Simulation summary

When W<sub>4</sub>S<sub>5</sub>Se<sub>3</sub> (Pm, monoclinic) is calculated with r²SCAN+D3(BJ), the lattice parameter a is 5.567 Å, the b-axis length is 3.217 Å, the lattice constant c is 12.72 Å and the β angle of the conventional unit cell is 90.43 °.
When the iron (111) surface (Im-3m, cubic) (12.7 Å thick film) is calculated with WC, the calculated bandgap is 0.00 eV. Experimentally, bulk Fe (Im-3m) has a band gap of 0 eV (a metal, no gap).
We ran rev-vdW-DF2 on a two-dimensional (2D) nanosheet of Pb<sub>4</sub>TeSe<sub>3</sub> and found that its ΔE<sub>f</sub> is -0.38 eV per atom.
When In3GaN4 (P3m1) is calculated with DFT-PBEsol, the average volume per atom is 14.4 Å³/atom.